DFT results

Compound & Symmetry & Method & Resistivity at 300 K (a) [μΩ cm] & Resistivity at 300 K (c) [μΩ cm] & observed \\
\hline
LaRh2Ga2 & P4/nmm & r2SCAN & 56 & 140 & - \\
Ru$_{7}$B$_{3}$ & P6$_{3}$mc & r2SCAN & 160 & 110 & - \\
hafnium indium carbide MAX phase & - & PBEsol+SOC & 9.1 & 50 & resistivity = 20 μΩ cm (polycrystal, 295 K), resistivity = 55 μΩ cm (211 MAX phase, 300 K) \\
YPtSn & P$\bar{6}$2m & r2SCAN & 45 & 18 & - \\